Calculated properties

Q: What does r²SCAN give for ZrTa2C3 in P-3m1 (+2.4% biaxial strain in the (0001) plane)?
A: The volume is 12 Å^3/atom.

Q: What does GGA-PBEsol give for GaVO4 in Cmmm?
A: The volume is 10 Å^3/atom.

When unstrained ZrPbO3 (Amm2) is measured, the volume is 14.36 Å³/atom (diffraction).
Task: estimate the LAK result for ZrPbO3 in Amm2, No. 38 (under biaxial strain of +1.6% in the (001) plane).
Answer: volume 15 Å^3/atom

Q: What does PET-OMat-S (machine-learned potential) give for Cu3LaBa2O7 in Pmmm, No. 47?
A: The volume is 14 Å^3/atom.

Q: What does PET-OMat-S (machine-learned potential) give for K2TaVO6 in P4mm?
A: The volume is 15 Å^3/atom.

Q: What does PBE+D3(BJ) give for ordered WS1.75Se0.25 in P3m1, No. 156 (under biaxial strain of +0.5% in the (0001) plane)?
A: The volume is 18 Å^3/atom.

Q: What does GGA-PBEsol give for CsCu4Se3 in P4/mmm?
A: The volume is 20 Å^3/atom.

Q: What does PBE+U give for Zn6Eu3Ge2 in Im-3m, No. 229?
A: The volume is 21 Å^3/atom.

Task: estimate the PET-OMat-S (machine-learned potential) result for ordered Sn0.5Ge0.25Si0.25 in R3m, No. 160.
Answer: volume 29 Å^3/atom

Task: estimate the PBE+U result for Al3CrEu in P63/mmc, No. 194.
Answer: volume 20 Å^3/atom

Task: estimate the GFN1-xTB (tight binding) result for MgTi2S4 in Fd-3m, No. 227 (at p = 9 GPa).
Answer: volume 17 Å^3/atom

In experiments on unstrained PdLaKO3 (C2/m), the volume is 15.97 Å³/atom (294 K, diffraction).
Task: estimate the SevenNet-l3i5 (machine-learned potential) result for PdLaKO3 in C2/m, No. 12 (under biaxial strain of -0.8% in the (010) plane).
Answer: volume 16 Å^3/atom

Q: What does rev-vdW-DF2 give for AlB3N2Sb2 in Pmm2, No. 25?
A: The volume is 15 Å^3/atom.

Task: estimate the GGA-PBE result for Ga5InN6 in R3, No. 146.
Answer: volume 12 Å^3/atom

Q: What does GGA-PBEsol give for PtIrCoRuSi8 in Pmm2, No. 25 (under biaxial strain of +2.4% in the (001) plane)?
A: The volume is 15 Å^3/atom.

Task: estimate the EAM (force field) result for Al2Ta in P6222, No. 180 (at p = 12 GPa).
Answer: volume 16 Å^3/atom

Experiment gives ZnO (P63mc) at ambient pressure a volume of 11.90 Å³/atom (298 K, diffraction).
Q: What does rigid-ion Morse (force field) give for wurtzite ZnO in P63mc, No. 186 (at p = 4 GPa)?
A: The volume is 11 Å^3/atom.

Task: estimate the GGA-PBEsol result for ordered Hf0.5Zr0.5O2 in P21/c, No. 14.
Answer: volume 13 Å^3/atom

Q: What does GGA-PBE give for WSnO5 in I4mm, No. 107 (at p = 1.5 GPa)?
A: The volume is 19 Å^3/atom.

Task: estimate the GGA-PBEsol result for SnSi2O6 in C2, No. 5 (under biaxial strain of -1.5% in the (001) plane).
Answer: volume 14 Å^3/atom

Q: What does GGA-PBEsol give for Ga3AlSb4 in P3m1?
A: The volume is 29 Å^3/atom.

Task: estimate the PET-OMAD-S (machine-learned potential) result for Na3BrI2 in P-3m1, No. 164 (under biaxial strain of +2% in the (0001) plane).
Answer: volume 31 Å^3/atom

Task: estimate the rVV10 result for Sn3GeO4 in Cm (at 2 GPa).
Answer: volume 17 Å^3/atom

Measurements on CdTe (F-43m) find a volume of 34.01 Å³/atom (diffraction).
Task: estimate the GGA-PBEsol result for wurtzite CdTe.
Answer: volume 34 Å^3/atom